Simulation summary

| compound | symmetry | system | functional | remark | result | lab value |
|---|---|---|---|---|---|---|
| In | I-43d | - | r²SCAN | - | volume 26.5 Å³/atom | In (I4/mmm): volume = 25.49 Å³/atom (diffraction) |
| HfSnMoS6 | - | Sb substituting for Sn in a sheet, 1 in 4 | GGA-PBEsol | - | lattice constant a 6.235 Å; height between the outermost atoms 2.839 Å; mean distance from the doped site to its 6 nearest neighbours 2.582 Å; change in area per atom -0.034 % | - |
| ZrSiS | Cmme | under +1.6% of biaxial strain in the (110) plane | GGA-PBEsol | - | lattice constant a 4.946 Å; lattice constant b 5.050 Å; lattice constant c 8.170 Å | - |
| TaSTe | I-4m2 | (0 0 1)-oriented surface, 15.7 Å film | r²SCAN | doubtful: it includes the strain energy of another functional's geometry | surface energy 0.26 J/m2 | - |
| In2NP | R3m | (11-20)-oriented surface, 7.6 Å film | GGA-PBEsol | - | mean distance to the nearest neighbour 2.217 Å; distance between the film's outermost nuclei 6.881 Å; shortest distance between two atoms 2.084 Å | - |
| ordered InTe0.5Se0.5 | R3m | - | PBE+D4 | - | volume 32.0 Å³/atom | - |
| SiC | Cm | - | PET-MAD-S 1.6 (machine-learned potential) | - | volume 10.5 Å³/atom | SiC (R3m): volume = 10.33 Å³/atom (diffraction) |
| W2MoS6 | - | neutral point defect Va_S (next to 2 Mo and 1 W) in a sheet, 27-atom cell | revPBE | - | calculated widest gap near the Fermi level 0.941 eV; calculated gap between filled and empty levels 0.941 eV | - |